Simulation summary

| formula | space group | case | method | remark | average volume per atom [Å^3/atom] | lab value |
|---|---|---|---|---|---|---|
| Ga₃AlB₂N₆ | Cm | at p = 2.5 GPa | r2SCAN meta-GGA | - | 9.2 | - |
| CuAu-I-type Ga₂SbAs | - | - | DFT (PBE) | - | 27.0 | - |
| CoPd₃GeSi₃ | Pm | - | DFT (PBEsol) | - | 14.1 | - |
| Ag6SnSb | Pmm2 | +1% biaxial strain in the (001) plane | DFT (PBE) | - | 20.2 | - |
| La₂CoO₄ | I4/mmm | (001) biaxial strain, ε = -2.4% | SevenNet-l3i5 (machine-learned potential) | - | 13.6 | unstrained La2CoO4 (Cmce): volume = 13.50 Å³/atom (diffraction) |
| L11 NiCu | - | - | MACE-MPA-0 (machine-learned potential) | - | 11.4 | - |
| AgMgAuSn | F4̄3m | at p = 1.5 GPa | DFT (PBEsol) | - | 18.6 | - |
| Hf₃WC₄ | R3̄m | (112̄0) biaxial strain, ε = +1.2% | DFT (PBE) | - | 12.1 | - |
| ZrTa₃Si₄ | Pmm2 | - | DFT-LDA | - | 15.7 | - |
| La₂AlLuO₆ | Pm | (001) biaxial strain, ε = +1.6% | DFT (PBE) | - | 16.6 | - |
| 8H-ZnS | - | (0001) biaxial strain, ε = +1.6% | Stillinger-Weber (force field) | - | 20.0 | unstrained ZnS (8-layer polytype, P63mc): volume = 19.71 Å³/atom (diffraction) |
| Ga₂Al₄NAs₅ | P3m1 | - | DFT (PBEsol) | - | 20.9 | - |
| TaSbO5 | Pm | - | DFT (PBE) | - | 14.1 | - |
| NdB6 | Pm-3m | - | PET-OMat-S (machine-learned potential) | not the ground state | 10.1 | volume = 10.05 Å³/atom (diffraction) |
| Cu₂ZnTiSe₄ | I4̄2m | - | PET-MAD-S 1.6 (machine-learned potential) | - | 21.9 | - |
| GeSi₂O₆ | C2 | +1.6% uniaxial deformation along [001] | DFT (PBEsol) | - | 13.2 | - |